compound & symmetry & system & method & result & experiment \\
\hline
wurtzite-derived N3SbZn2 & Cmc21 & - & HSE06 & calculated band gap 1.5 eV & N3SbZn2 (alloy, P63mc): band gap = 1.55 eV (film, 4.25 K, near-band-edge photoluminescence) \\
MgPt3 & Pm-3m & V_Mg[0] & r2SCAN & change of the net moment by a vacancy 0.00 μB & - \\
In2Ni6O9 & R-3 & - & r2SCAN+U & energy of formation -1.4 eV/atom & - \\
Cd3BeO4 & P-43n & - & r2SCAN & density 6.96 g/cm³; energy above competing phases 190 meV/atom; cohesive energy 3.79 eV/atom & - \\
CuLaNa2Si5Sr3Zn4 & R3m & - & r2SCAN+rVV10 & shear modulus 40 GPa; Young's modulus 94 GPa & - \\
F2Hf8O15 & C2/c & - & r2SCAN & density 9.82 g/cm³; energy above competing phases 37 meV/atom; cohesive energy 7.60 eV/atom & - \\
NaCa3AlAs2Se2 & C2/c & - & r2SCAN+rVV10 & calculated least direct gap 1.93 eV & - \\
H2K7La5O10 & C2/m & (10-3) facet & r2SCAN & surface energy 0.5 J/m2 & - \\